Computed values

Task: estimate the CHGNet 0.3.0 (machine-learned potential) result for LaYAl₂S₆ (R32).
Answer: volume per atom 20.2 Å3/atom

Q: What does PBE+D3 give for barium metagermanate (R32)?
A: The computed bandgap energy is 0.81 eV.

Q: What does GGA-PBEsol give for ZnHfO₃ (R3c) ([11-20]–[0001] shear strain: +1.5%)?
A: The average nearest-neighbor distance ⟨dNN⟩ is 2.001 angstrom, the min. Zn–1NN distance is 1.988 angstrom and the maximum first-shell Zn–neighbour separation r_max is 1.999 angstrom.

Q: What does GGA-PBEsol give for SrBaHf2O6 (P4/mmm)?
A: The electron effective mass m* is 0.46 m_0.

Q: What does GGA-PBEsol give for 2H-gallium monophosphide (uniaxially strained by +1% along [11-20])?
A: The mean lateral strain ε_lat is -0.217 %.

Task: estimate the SevenNet-0 (machine-learned potential) result for GeSc₂SeTe₃ (Imm2).
Answer: formation energy -0.91 eV/atom

Q: What does PET-OMat-S+D3(BJ) (machine-learned potential) give for In₂AlPAs₂ (I-4m2) (remark: without LO-TO splitting)?
A: The highest Γ-point phonon frequency is 356 cm-1.

Q: What does GGA-PBEsol give for TaTi2NbO8 (Pmmm) (remark: doubtful)?
A: The volume per atom is 11.1 Å3/atom.

Q: What does rVV10 give for PbNbCSn (R3m)?
A: The formation energy is 0.28 eV/atom.

Q: What does GGA-PBEsol give for MnP-type nickel monosilicide (Pnma) (-3% equibiaxial strain in (010))?
A: The strain energy is 13.06 meV/atom and the average in-plane normal stress (+ tensile, − compressive) is -5.652 GPa.

Task: estimate the GGA-PBEsol result for Bi (Im-3m) (remark: doubtful).
Answer: average Fermi velocity 13.74 10⁵ m/s and energy relative to the C2/m phase 70.76 meV/atom

Q: What does GGA-PBEsol give for LiPtCu (Imma)?
A: The electronic density of states near the Fermi level (within about 0.2 eV) is 0.366 states/eV per atom, the VRH shear modulus G is 58.54 GPa, the aggregate Young's modulus Y (VRH) is 151.5 GPa, the Voigt-Reuss-Hill Poisson ratio ν_VRH is 0.294, the speed of sound (longitudinal, polycrystalline) is 4.471 km/s and the vt (polycrystal) is 2.415 km/s.

Task: estimate the GGA-PBE result for Ag₅LiF₆ (P-3m1) (-1% equibiaxial strain in (0001)).
Answer: strain perpendicular to the (0001) plane 0.865 %

Task: estimate the TPSS result for CoPtGeSi (Pmn2₁) (in the CoNiGeSi lattice).
Answer: electronic density of states near the Fermi level (within about 0.2 eV) 0.229 states/eV per atom

Q: What does r²SCAN+rVV10 give for gamma-indium(II) selenide (remark: without LO-TO splitting)?
A: The highest Γ-point phonon frequency is 228 cm-1.
Experimentally, it has a highest zone-centre phonon of 227 cm⁻¹ (gamma (layered), Raman).

Task: estimate the PET-MAD-S 1.6 (machine-learned potential) result for TaWMo3P5 (P3m1).
Answer: compression modulus 201 GPa

Q: What does PET-OMAD-S+D3(BJ) (machine-learned potential) give for W₂MoSi₆ (C222)?
A: The volume per atom is 12.9 Å3/atom.

Task: estimate the HSE result for AlB₃N₄ (Pmm2) (pressure: 4 GPa).
Answer: computed bandgap energy 3.66 eV

Q: What does GGA-PBE give for a 2D sheet of stannous selenide (in-plane εxx = εyy = +1.5%)?
A: The lowest ω_opt(Γ) (< 0 if imaginary) is 47.67 cm-1.

Q: What does GFN1-xTB (tight binding) give for boron nitride (Fmm2) (uniaxially strained by -2% along [001])?
A: The lowest ω_opt(Γ) (< 0 if imaginary) is 626.1 cm-1.

Q: What does LDA give for SnGeS₃Se (P1) (+1.5% equibiaxial strain in (001)) (remark: doubtful)?
A: The harmonic average of the effective mass of holes over crystal directions is 0.689 m_0.

Q: What does HSE give for AlBa₂NbO₆ (P4/mmm)?
A: The computed bandgap energy is 1.63 eV.

Task: estimate the revPBE+D3(BJ) result for LaNaO₂ (R-3m) (pressure: 10 GPa).
Answer: volume per atom 17.9 Å3/atom

Q: What does rigid-ion Morse (force field) give for ilmenite magnesium metastannate?
A: The compression modulus is 150 GPa.